Gd2 O7 Ti2 (Fd-3m)
functional: HISS
calculated widest gap near the Fermi level: 5.244 eV
calculated gap between filled and empty levels: 5.244 eV
largest spin moment on one atom: 6.904 μB
measured: band gap 3.5 eV (cubic pyrochlore), ordered moment 1.9 μB (pyrochlore, for Gd, 0.25 K, less ordered Gd sublattice (1/4 of sites), 4-k model, neutron diffraction)

Mn1 Rb2 Se2 (Ibam), point defect Na<sub>Rb</sub>, substitution level 1/12
functional: DFT-HSE06
remark: not the ground state
calculated widest gap near the Fermi level: 2.422 eV
calculated gap between filled and empty levels: 2.422 eV
net spin moment of the cell: 30 μB
largest spin moment on one atom: 4.543 μB

filled skutterudite ThRu<sub>4</sub>P<sub>12</sub>
functional: DFT-HSE06
calculated widest gap near the Fermi level: 0.370 eV
calculated gap between filled and empty levels: 0.370 eV

CrAl (Fd-3m), Fe substituting for Cr, 1 in 16
functional: DFT-r2SCAN
calculated widest gap near the Fermi level: 0.214 eV
calculated gap between filled and empty levels: 0.000 eV

Hf2Sn2S5Se3 (P3m1)
functional: HSE06+D3(BJ)
calculated widest gap near the Fermi level: 1.317 eV
calculated gap between filled and empty levels: 1.317 eV

I4 Sr1 (P-1)
functional: DFT-HSE06
calculated widest gap near the Fermi level: 2.607 eV
calculated gap between filled and empty levels: 2.607 eV

In2 S3 Si1 (P-1)
functional: r2SCAN+rVV10
calculated widest gap near the Fermi level: 1.579 eV
calculated gap between filled and empty levels: 1.579 eV

Al2 As6 Ga3 In1 (P1), point defect Ge<sub>As</sub> (site 6 of 6), substitution level 1/12
functional: DFT-HSE06
calculated widest gap near the Fermi level: 0.838 eV
calculated gap between filled and empty levels: 0.000 eV

Al1 Br4 (P-1)
functional: HSE06+D3(BJ)
calculated widest gap near the Fermi level: 3.466 eV
calculated gap between filled and empty levels: 3.466 eV

CuAu-ordered CuInS2 (P-4m2)
functional: B3LYP
calculated widest gap near the Fermi level: 1.414 eV
calculated gap between filled and empty levels: 1.414 eV
measured: CuInS2 (I-42d): band gap 1.5 eV (optical absorption and thermoreflectance)

Al7 As7 In1 P1 (Cm), point defect H<sub>i</sub><sup>×</sup>, 32-atom host supercell
functional: DFT-HSE06
calculated widest gap near the Fermi level: 1.590 eV
calculated gap between filled and empty levels: 0.000 eV

Mg2 Pb2 Se3 Te1 (P1), point defect Se<sub>i</sub><sup>×</sup>, 32-atom host supercell
functional: DD-RSH-CAM
calculated widest gap near the Fermi level: 1.692 eV
calculated gap between filled and empty levels: 1.692 eV